Computed values

At the PBE level, Ag2NiO2 (space group R-3m) shows a net magnetization of 0.13 μB per atom. At the PBEsol level, GeBi2Te4 (space group I-4m2) shows a lowest zone-centre optic mode frequency (negative when imaginary) of -92.02 cm-1. At the r²SCAN level, Pb2HfTiO6 (space group P4mm) (remark: doubtful) shows an electron effective mass of 1.03 m₀. At the PBEsol level, In2Al3As4Sb (space group R3m) shows a mean atomic volume of 26.1 Å³/atom. At the PET-OMat-S (machine-learned potential) level, Al2V3Mo3 (space group Pmm2) shows a bulk elastic modulus of 180 GPa. At the TPSS level, a nanosheet of PbBi2Te4 shows an E_vac − E_CBM of 4.40 eV. According to PBEsol, RhCo (space group P-6m2) (remark: doubtful: it includes the strain energy of another functional's geometry) has an energy relative to the CuPt-type phase of -24.56 meV per atom. At the HSE06@PBE level, KSrCO3F (space group P-6m2) shows a calculated band gap of 5.99 eV. Experiment gives it an optical gap of 6.36 eV (single crystal, UV transmission cut-off wavelength). At the r²SCAN level, CsCl-type PdAl (at 20 GPa) shows a unit cell dimension a of 2.958 Å, a density ρ of 8.562 g/cm^3, an average nearest-neighbor distance ⟨d_NN⟩ of 2.561 Å, a shortest Pd nearest-neighbour distance of 2.561 Å, a maximum distance from Pd to its first-shell neighbors of 2.561 Å and a dilatation ΔV/V of -8.930 %. Experimentally, PdAl (β, Pm-3m) at ambient pressure has a = 3.036 Å. Experimentally, PdAl (cubic, Pm-3m) at ambient pressure has a density of 7.812 g/cm³ (phase stable above 1128 K, X-ray). According to MACE-MPA-0 (machine-learned potential), rock salt yttrium monosulfide has a mean atomic volume of 21.3 Å³/atom. Experiment gives it a volume of 20.65 Å³/atom (diffraction). According to SevenNet-0 (machine-learned potential), InGaAl4N6 (space group P3m1) has a bulk elastic modulus of 185 GPa. According to r²SCAN, CoGaAl (space group F-43m) has a lowest zone-centre optic mode frequency (negative when imaginary) of 213.8 cm-1.